chalcopyrite LiInTe2 (I-42d); PBE; volume: 34 Å³/atom
Si2CN4 (#41); GFN1-xTB (tight binding); volume: 14 Å³/atom
Ga5AlSb6 (#21); PBE; volume: 30 Å³/atom
Lu2CH2 (#119); PET-OMat-S (machine-learned potential); volume: 20 Å³/atom
Li2TaNbO6 (#83); PBEsol; volume: 11 Å³/atom
Ge7Si5 (P3m1), +1.5% biaxial strain in the (10-10) plane; PET-OMAD-S (machine-learned potential); volume: 22 Å³/atom
SrHBr (P4/nmm); PBE+D3(BJ); volume: 21 Å³/atom [experiment: volume 21.99 Å³/atom (diffraction)]
CuAgCl2 (P-4m2), at 1 GPa; GFN1-xTB (tight binding) (remark: doubtful: it relaxed to a cell whose proportions differ from the given one's by over 8%); volume: 23 Å³/atom
InGaO3 (#8), -1.6% biaxial strain in the (010) plane; PET-MAD-S 1.6 (machine-learned potential); volume: 12 Å³/atom [experiment: unstrained InGaO3 (P63/mmc): volume 11.42 Å³/atom (diffraction)]
MnZnO2 (#156), +1.5% biaxial strain in the (0001) plane; SevenNet-l3i5 (machine-learned potential); volume: 13 Å³/atom
Pb6HgZnSe8 (#10); optB88-vdW; volume: 30 Å³/atom
GaScInN3 (#44); PET-OMAD-S (machine-learned potential); volume: 11 Å³/atom
Si11GeN16 (#1); r2SCAN; volume: 11 Å³/atom
In2PAs (#156); LDA; volume: 26 Å³/atom
fluorite-type tin(IV) oxide (#225); PBE; volume: 11 Å³/atom [experiment: SnO2 (P42/mnm): volume 11.91 Å³/atom (diffraction)]
ZrTi3N4 (Pm-3m), +2% uniaxial strain along [001]; revPBE; volume: 11 Å³/atom